columbite MgNb2O6 was studied in HSE06 (remark: without LO-TO splitting), where its highest Γ-point phonon frequency equals 930 cm^-1. In the lab, MgNb2O6 (Pbcn) shows a highest zone-centre phonon of 906.8 cm⁻¹ (powder, doped, Raman).